First-principles data

r2SCAN with independent particles and HSE06's gap, where absorption reaches 1 per μm run on SrCu2O2 in I41/amd, r2SCAN-optimized structure finished: computed Eg,opt = 3.20 eV [measured: optical gap = 3.3 eV (tetragonal, direct, approximate)]
optB86b-vdW run on B2 ZrRu finished: volume per atom = 17.2 Å³ per atom [measured: volume = 17.21 Å³/atom (diffraction)]
revPBE+D3 run on Ba2GaSe4 in P21/c finished: heat of formation = -1.46 eV per atom
LDA run on Sn2Ta2O7 in Fd-3m finished: volume per atom = 13.2 Å³ per atom [measured: volume = 13.08 Å³/atom (diffraction)]
G₀W₀@HSE06 run on KAg11V4O16 in Pbca, r2SCAN-optimized structure finished: computed lowest direct bandgap = 2.52 eV
PBE run on LiMgPO4 in Pnma finished: static dielectric constant = 8.2 [measured: static permittivity = 6.4 (ceramic, sintered at 950 C for 2 h)]
HSE06+D3 run on Na2CdGe2Se6 in Cc finished: computed bandgap = 2.45 eV
HSE06 run on CsCu2I3 in Cmcm finished: computed bandgap = 3.47 eV